compound & symmetry & case & theory & remark & formation energy [eV atom⁻¹] & measured \\
\hline
CsRb$_{2}$MnO$_{4}$ & I$\bar{4}$2m & - & rMS-RPBEl & - & -1.57 & - \\
aluminum antimonide & Cmcm & - & RPA@r²SCAN & doubtful: it includes the strain energy of another functional's geometry & -0.06 & AlSb (F-43m): formation enthalpy = -50.4 kJ/mol, or -0.261 eV per atom \\
HfSnSSe$_{3}$ & - & sheet & PBEsol & - & -0.82 & - \\
Co$_{2}$Sn$_{3}$ & R$\bar{3}$c & - & r²SCAN & - & 0.14 & - \\
Ti2SnN & P63/mmc & - & PBEsol & - & -1.24 & - \\
Po$_{2}$As$_{2}$Se & R$\bar{3}$m & - & LAK & doubtful: it includes the strain energy of another functional's geometry & 0.15 & - \\
PbHg$_{2}$Se$_{2}$Te & P3m1 & - & PBEsol & - & -0.19 & - \\
La$_{5}$Sn$_{2}$O$_{12}$ & C2/m & - & BLYP & doubtful: it includes the strain energy of another functional's geometry & -2.96 & - \\
Mg$_{2}$Ir$_{2}$Ga$_{3}$ & C2/m & - & LDA & doubtful: it includes the strain energy of another functional's geometry & -0.44 & - \\
MnCuSn & Pnma & - & BEEF-vdW & doubtful: it includes the strain energy of another functional's geometry & 0.13 & - \\
cadmium selenide & P6$_{3}$/mmc & NiAs-type starting geometry & PBEsol & doubtful: it includes the strain energy of another functional's geometry & -0.45 & CdSe (α, P63mc): formation enthalpy = -147.1 kJ/mol (298.15 K, third-law evaluation, Knudsen effusion vapour pressure) \\
ordered Sn$_{0.2}$Ge$_{0.8}$Se & C2/m & - & SCAN & doubtful: it includes the strain energy of another functional's geometry & -0.21 & - \\